Simulation summary

DFT (PBEsol) gives GeSi9 (space group I-4, tetragonal) (-0.8% equibiaxial strain in (001)) an E_strained − E_unstrained of 1.335 meV/atom and an average in-plane normal stress (+ tensile, − compressive) of -1.358 GPa.
DFT (PBE) gives B2S2Te (space group I4_1md, tetragonal) (remark: without LO-TO splitting) a highest optical phonon frequency at Γ of 757 cm-1.
DFT (PBEsol) predicts that TaNbGe2Si2 (space group Cm, monoclinic) has a D(EF) of 0.285 states/eV per atom.
DFT (PBE) gives Ag4AlVO6 (space group F222, orthorhombic) (+2% strain applied along the [010] axis) a cell parameter a of 7.815 Å, a b-axis length of 8.389 Å, a unit cell dimension c of 18.41 Å, a density of 6.665 g/cm^3, an average nearest-neighbor distance ⟨dNN⟩ of 1.986 Å and a shortest bond length from V to its first coordination sphere of 1.842 Å.
SevenNet-l3i5 (machine-learned potential) predicts that In2Ga2N3Sb (space group P1, triclinic) has a softest optical mode frequency at q = 0 (negative if unstable) of 37.72 cm-1.
MACE-MPA-0 (machine-learned potential) predicts that Sn2GeTe3 (space group P-3m1) (+1% biaxial strain in the (0001) plane) has a cell volume per atom of 31.0 Å³ per atom.
DFT (PBE) predicts that Zr3CN (space group R3m, rhombohedral) has an electronic DOS in a window of about ±0.2 eV centered on the Fermi energy of 0.694 states/eV per atom.
revPBE gives TiVO4 (space group P-421m) a magnetization M of 0.17 μB per atom.
DFT (PBE) gives Nb4W3Mo (space group Pm, monoclinic) (-4.5% (001) biaxial strain, out-of-plane dimension fixed) a calculated energy gap of 0.00 eV.
PET-OMat-S (machine-learned potential) gives Mg4TiSiO8 (space group F-43m) a cell volume per atom of 10.3 Å³ per atom.
HSE06@PBE predicts that SnGe3O8 (space group Immm, orthorhombic) (+0.8% strain applied along the [010] axis) has a calculated energy gap of 2.95 eV.
DFT (PBEsol) gives TaVN2 (space group P-6m2, hexagonal) (under 6 GPa) a cell volume per atom of 9.4 Å³ per atom.
DFT (PBEsol) gives CdHg3Se2Te2 (space group Pm, monoclinic) a cell parameter a of 7.739 Å, a b-axis length of 4.477 Å, a unit cell dimension c of 7.741 Å, a density of 7.402 g/cm^3, an average nearest-neighbor distance ⟨dNN⟩ of 2.696 Å and a ∠(a, c) of the conventional cell of 109.4 °.
DFT (PBEsol) predicts that LiInW2O8 (space group P2) (remark: doubtful) has a mh* (harmonic average over directions) of 2.646 m0.
GW (G₀W₀@PBE) gives Cu2ScAlO4 (space group P-3m1, trigonal) a calculated direct band gap of 3.420 eV.
DFT (PBEsol) gives AuAg3 (space group Pmmn, orthorhombic) (-2.4% strain applied along the [010] axis) a cell parameter a of 2.853 Å, a b-axis length of 9.205 Å, a unit cell dimension c of 5.054 Å, a density of 13.03 g/cm^3, an average nearest-neighbor distance ⟨dNN⟩ of 2.833 Å and a shortest bond length from Ag to its first coordination sphere of 2.831 Å.
PBE+D3(BJ) predicts that a free-standing 2D crystal of Bi4S3Te3 (under an in-plane biaxial strain of +2.4%) has an ionization potential of 5.64 eV.
PET-MAD-S 1.6 (machine-learned potential) predicts that fluorite-type CoSi2 (space group Fm-3m) (-1.6% biaxial strain in the (110) plane) has a cell volume per atom of 12.2 Å³ per atom. Measurements on unstrained CoSi2 (Fm-3m) find a volume of 12.87 Å³/atom (diffraction).
PET-OMAD-S+D3(BJ) (machine-learned potential) predicts that InGaSSe (space group P-6m2) (-0.75% biaxial strain in the (0001) plane) has an E_strained − E_unstrained of 0.890 meV/atom and an average in-plane normal stress (+ tensile, − compressive) of -0.814 GPa.
DFT (PBEsol) gives HfNiSi (space group F-43m, cubic) (-3% equibiaxial strain in (001)) a cell volume per atom of 15.0 Å³ per atom.
DFT (PBE) predicts that a free-standing 2D crystal of NbS2 (uniaxial ΔL/L0 = -1.5% along the in-plane direction orthogonal to a shortest lattice vector) has a calculated energy gap of 0.00 eV.
DFT (LDA) gives a sheet of AlSe (on the lattice of GaSe) an electron effective mass of 0.48 m0.
SCAN gives CoRu3Ge2Si2 (space group Pm, monoclinic) an electronic DOS in a window of about ±0.2 eV centered on the Fermi energy of 0.562 states/eV per atom, a spin polarisation near the Fermi level of -34.24 % and a maximum local spin moment of 1.011 μ_B.
DFT (PBE) gives a sheet of CoCl2 an ionization potential of 6.27 eV.
MS2 predicts that ZrHfCN (space group P4/mmm) has a cell volume per atom of 12.1 Å³ per atom.
DFT (LDA) predicts that W4Mo2Ir3Ag3 (space group Pm, monoclinic) has a calculated energy gap of 0.00 eV.
PET-MAD-S 1.6 (machine-learned potential) gives AgBS2 (space group Pmc2_1, orthorhombic) (remark: doubtful: it includes the strain energy of another functional's geometry) an E_form of -0.31 eV/atom.
RPBE predicts that LiCl (space group P63mc) has a calculated energy gap of 6.07 eV. Experiment gives LiCl (NaCl structure, Fm-3m) a band gap of 9.5 eV (approximate value).
DFT (PBE) gives MoFe (space group Cmme, orthorhombic) (+2% strain applied along the [100] axis) an electronic DOS in a window of about ±0.2 eV centered on the Fermi energy of 0.756 states/eV per atom, a spin polarisation near the Fermi level of -3.11 % and a maximum local spin moment of 2.232 μ_B.
DFT (PBEsol) predicts that MnPtNi (space group P3m1, trigonal) (remark: not the ground state) has an E_form of 0.00 eV/atom.
PET-OMat-S (machine-learned potential) predicts that Hf2TaNb2C5 (space group C2/m, monoclinic) has a cell volume per atom of 11.8 Å³ per atom.
DFT (PBE) gives TaNb2N3 (space group C2/m, monoclinic) (under 7.5 GPa) an electronic DOS in a window of about ±0.4 eV centered on the Fermi energy of 0.402 states/eV per atom.